Simulation summary

potassium hydrosulfide(112̄0) in R3m, no. 160, 7.4 Å thin film by HISS → electron affinity (EA) 1.38 eV
Cr2Ag2SbS6 in C2/m, (010) surface, 10.7 Å film by DFT (r2SCAN) → electron affinity (EA) 4.63 eV
lithium hexafluorostannate(001) in P4₂/mnm, no. 136, 13.8 Å thin film by MS-PBEl → electron affinity (EA) 2.74 eV
TaBa₂Li₃N₄(001) in C2/c, no. 15, 19.2 Å thin film by hybrid DFT (HSE06) → electron affinity (EA) 1.09 eV
ZnCdS₂(110) in I4̄2d, no. 122, 7.9 Å thin film by DFT (r2SCAN) → electron affinity (EA) 3.84 eV
tin monosulfide(100) in I4/m, no. 87, 5.5 Å thin film by hybrid DFT (HSE06) → electron affinity (EA) 3.51 eV [measured: SnS (orthorhombic (GeS-type, Pnma)): electron affinity 3.78 eV ((100) face, photoemission plus optical absorption)]
BiSb2GaSe6 in Cm, sheet, 1 layer by hybrid DFT (HSE06) (remark: doubtful) → electron affinity (EA) 4.93 eV
BeRbCl₃(010) in Cmc2₁, no. 36, 6.9 Å thin film by DFT (LDA) → electron affinity (EA) 1.88 eV
GaAl2B2N5 in Imm2, (010) surface, 21.4 Å film by sX-LDA → electron affinity (EA) 2.06 eV
Cd₂MgSSe₂(010) in Cmc2₁, no. 36, 3.6 Å thin film by TASK → electron affinity (EA) 2.25 eV
ULi₃O₄(100) in I4/mmm, no. 139, 4.4 Å thin film by DFT-PBEsol → electron affinity (EA) 2.03 eV
alpha-strontium uranate(112̄0), 7.8 Å thin film by MVS → electron affinity (EA) 2.83 eV
InBiS2 in C2/m, (010) surface, 5.6 Å film by HISS (remark: doubtful: this k-mesh is coarse for a metal) → electron affinity (EA) 4.33 eV
orthorhombic FeLuO₃(100) in Pnma, no. 62, 11.0 Å thin film by hybrid DFT (HSE06) → electron affinity (EA) 3.67 eV
SnCd₄Se₅(100) in I4/mmm, no. 139, 8.1 Å thin film by DFT-PBEsol → electron affinity (EA) 4.24 eV
Nb₂Mg₂O₇(110) in C2/m, no. 12, 10.4 Å thin film by DFT-PBEsol → electron affinity (EA) 4.02 eV
NdTeCl, (001) film, about 8 Å thick, with S for the outermost Te by DFT-PBEsol → electron affinity (EA) 5.25 eV
LuSeO₃F(010) in P2₁/m, no. 11, 6.9 Å thin film by HISS → electron affinity (EA) 1.53 eV
Sn₅PbTe₆(010) in C2/m, no. 12, 13.4 Å thin film by DFT (LDA) → electron affinity (EA) 4.37 eV
Pb4SnSe2Te3 in C2/m, (010) surface, 4.4 Å film by hybrid DFT (HSE06) → electron affinity (EA) 3.33 eV
germanium disulfide(010) in Fdd2, no. 43, 9.4 Å thin film by vdW-DF3-opt2 → electron affinity (EA) 4.95 eV
Ba3Sc2Bi4 in C2/m, (010) surface, 9.9 Å film by HISS → electron affinity (EA) 3.08 eV
BaGeAs2 in I-42d, (110) surface, 15.8 Å film by r²SCAN+D3(BJ)-ATM → electron affinity (EA) 3.07 eV
SnCd₂S₂Se(112̄0) in P3m1, no. 156, 7.9 Å thin film by WC → electron affinity (EA) 3.91 eV